Simulation summary

1. K₂Pb₂Si₂O₇ in P-3, N incorporated on the O sublattice (2-fold site), 1 in 14: WC computed gap between the highest occupied and lowest unoccupied levels 0.000 eV
2. Na₆ZnSe₂S₂ in Cmc2₁: PET-OMat-S (machine-learned potential) average volume per atom 23.5 Å^3/atom
3. rutile MgF2 in P42/mnm: LAK average volume per atom 10.7 Å^3/atom; vs experiment: volume 10.87 Å³/atom (diffraction)
4. Co₂PtNiSi₄ in Pm, Al incorporated on the Si sublattice (site 1 of 4), 6.25% Al: MS2 DOS near E_F (about ±0.4 eV) 0.224 states/eV per atom